| crystal | space group | system | method | remark | result | expt. |
|---|---|---|---|---|---|---|
| Al3GaIn3P7 | Cm, No. 8 | - | DD-r²SCANH | - | calculated width of the largest electronic gap close to EF 2.024 eV; calculated E_LUMO − E_HOMO 2.024 eV | - |
| GaTe | R-3m, No. 166 | - | HSE06+D3(BJ) | doubtful: differences from other cells or methods may come from unequal k-meshes, smearings or other settings | B0 32 GPa | GaTe (C2/m): bulk modulus = 36.1 GPa (high-pressure diffraction) |
| Ba2SrUO6 | R-3 | neutral Sr-on-Ba antisite, 30-atom cell, from the pure elements | MACE-MPA-0 (machine-learned potential) | - | defect formation enthalpy ΔHf 0.04 eV | - |
| Al2PtSr | R-3m, No. 166 | neutral Pt on the Al site, 32-atom supercell | GGA-PBEsol | - | density of electronic states g(E) within roughly 0.4 eV on either side of the Fermi level 0.537 states/eV per atom | - |
| (11-20)-oriented Cu2NiSr surface | R3m, No. 160 | 4.1 Å thick film | MS1 | doubtful: it includes the strain energy of another functional's geometry | specific surface energy 1.11 J/m^2 | - |
| Ir6Sc5Sn | C2/m, No. 12 | neutral B interstitial defect, 24 atoms per supercell, pure elements as reference | HSE | doubtful: it includes the strain energy of another functional's geometry | defect formation enthalpy ΔHf 2.04 eV | - |
| K2HfHF5 | Amm2 | - | r²SCAN | - | crystal density 4.925 g/cm3; average nearest-neighbor distance 2.211 Å; length of lattice vector a 3.343 Å; lattice parameter b 11.06 Å; lattice constant c 6.430 Å; average distance between each H atom and its closest neighbour 2.060 Å | - |
| ScNb2O6 | P21/c | (010) surface, 7.1 Å film | HSE | - | calculated band gap 0.00 eV | - |
| Au2Ca5 | P-1, No. 2 | Hf atom occupying a Ca lattice site (3-fold site), site fraction 1/20 | r²SCAN | - | substitutional energy 1.65 eV | - |
| ordered Mg0.25Zn0.75WO4 | P2, No. 3 | neutral O vacancy defect (site 1 of 8), 24-atom supercell | HSE | - | calculated width of the largest electronic gap close to EF 2.588 eV; calculated E_LUMO − E_HOMO 1.315 eV; M_tot per cell 2 Bohr magnetons; maximum local spin moment 0.641 Bohr magnetons | - |
| AuIn2Yb | Cmcm, No. 63 | - | GGA-PBEsol | - | Voigt–Reuss–Hill shear modulus 34.40 GPa; E_Hill 89.05 GPa; polycrystalline Poisson's ratio ν (Hill average) 0.294; longitudinal sound speed in the polycrystalline material 3.275 km s⁻¹; vt (polycrystal) 1.767 km s⁻¹; Debye temperature from elastic constants 207.7 K | - |
| BaMgSi | Pnma, No. 62 | - | HSE | - | calculated smallest valence-to-conduction band gap at the same k-point 0.417 eV | - |